- ScBiSbInO6 in #146, at p = 4 GPa: LDA calculated electronic band gap 2.69 eV
- AgPtZn2 in #47: r2SCAN calculated electronic band gap 0.00 eV
- Al3GaN4 in #215, (111) biaxial strain, ε = +1.5%: B3LYP calculated electronic band gap 5.04 eV; vs lab value: Al3GaN4 (alloy, P63mc): band gap 5.2 eV (film, doped, 295 K, photoluminescence)
- rhombohedral perovskite CrLaO3: WC (remark: not the ground state) calculated electronic band gap 0.71 eV; vs lab value: CrLaO3 (orthorhombic, Pnma): optical gap 3.4 eV (optical measurement)